Calculated properties

Ce1 F8 K2 Lu1 (P4/mmm)
functional: PBEsol
maximum local spin moment: 0.931 μ_B

Ge1 Nb1 Ta1 (I4/mmm)
functional: PBEsol+DMFT
largest paramagnetic-state d-shell local moment at long times: 0.091 μ_B
largest unscreened (instantaneous) d-shell local moment: 1.744 μ_B
quasiparticle mass enhancement factor m*/mb: 1.090

scandium(III) telluride (Sc2Te3) (Fddd), P = 2 GPa
functional: r2SCAN
cell volume per atom: 29.0 Å³ per atom
observed: Sc2Te3 (Fddd) at ambient pressure: volume = 29.41 Å³/atom (298 K, diffraction)

Ge1 Ir2 Si1 Zr1 (I4mm), uniaxial strain ∥ [001]: -4.5%
functional: LDA
mean density of states in a window of roughly ±0.4 eV centred on EF: 0.411 states/eV per atom

Ag1 Al4 Ni1 Ru2 (P4mm)
functional: HSEsol
computed band gap: 0.00 eV

C15 ScIr2 (Fd-3m)
functional: HSE06
mean density of states in a window of roughly ±0.2 eV centred on EF: 0.470 states/eV per atom

Ag2 Mg1 Se4 Zr1 (I-4)
functional: HSE06
C13: 41.45 GPa
C33: 55.77 GPa
C44: 13.51 GPa
Hill-averaged Poisson ratio: 0.393
vL (polycrystal): 3.514 km s⁻¹
transverse elastic wave velocity in the polycrystal: 1.477 km s⁻¹

Cu1 Mg1 Sn2 (Cmcm)
functional: revTPSS
mean density of states in a window of roughly ±0.2 eV centred on EF: 0.395 states/eV per atom

Cs3NbO4 (Imm2), +1.5% biaxial strain in the (001) plane
functional: vdW-DF
remark: doubtful
orientationally averaged effective hole mass (harmonic average): 6.438 m0

MgRhCo2C (P4/mmm), +2.25% biaxial strain in the (001) plane, other dimensions held
functional: r2SCAN
remark: doubtful
elastic strain energy: 13.96 meV atom⁻¹
mean in-plane stress σ∥ (positive = tensile): 8.394 GPa

Ag1 Al1 In1 Li1 S4 (I-4), +0.75% shear deformation between [001] and [100]
functional: GW (G0W0 from HSE06)
computed band gap: 3.56 eV

Co1 Cu4 Ti1 (F-43m), at the lattice parameters of ZrCoCu4
functional: PBEsol
remark: doubtful
magnetic moment per atom: 0.04 μB per atom